According to DFT (PBEsol), Au (gold) (Fm-3m) (at 7.5 GPa) has a cell volume per atom of 16.4 Å³ per atom. In experiments on Au (Fm-3m) at ambient pressure, the volume is 16.96 Å³/atom (diffraction).

According to DFT-LDA, ordered GaTe0.5S0.5 (R-3m) has a bulk elastic modulus of 67 GPa.

At the rSCAN level, LaSbFe2O6 (R3) shows a N(E) within ~0.2 eV of EF of 0.477 states/eV per atom, an electron spin polarization in an energy window around EF of -29.41 % and a highest spin magnetic moment among all atomic sites of 3.757 μ_B.

According to DFT (r2SCAN), a sheet of SnSSe (remark: doubtful) has an ionisation energy of 6.41 eV.

According to DFT-LDA, Ge4SSe2Te (Pm) (-1.5% uniaxial strain along [010]) has an electron effective mass of 0.25 m_e.

At the CHGNet 0.3.0 (machine-learned potential) level, rhombohedral neodymium oxyfluoride (-1.5% biaxial strain in the (0001) plane) shows a cell volume per atom of 15.0 Å³ per atom. Measurements on unstrained NdOF (R-3m) find a volume of 14.74 Å³/atom (diffraction).

According to DFT (PBEsol), PbHfO2S (P4/mmm) (at 6 GPa) (remark: without LO-TO splitting) has a highest-frequency Γ mode without LO–TO splitting of 507 cm^-1.

According to DFT (r2SCAN), Ga3ScO6 (R-3) (R-3 order with 50% unlike pairs) has an energy relative to the R3 ordering of 4.585 meV/atom.

According to DFT (PBE), Zr2NiAs2 (P63/mmc) has a formation energy from the elements of -1.03 eV per atom.

At the DFT (PBE) level, ZrSiO4 (zirconium silicate) (P4/mmm) shows a formation energy from the elements of -2.25 eV per atom. Measurements on ZrSiO4 (phase not stated) find a formation enthalpy of -484 kcal/mol (298 K).

At the DFT (PBEsol) level, an atomically thin sheet of MoSe2 (molybdenum diselenide) (+1% uniaxial strain along a shortest lattice vector) shows an ionisation energy of 5.38 eV.

According to DFT (PBE), Gd3CeO4 (Amm2) has a cell volume per atom of 19.9 Å³ per atom.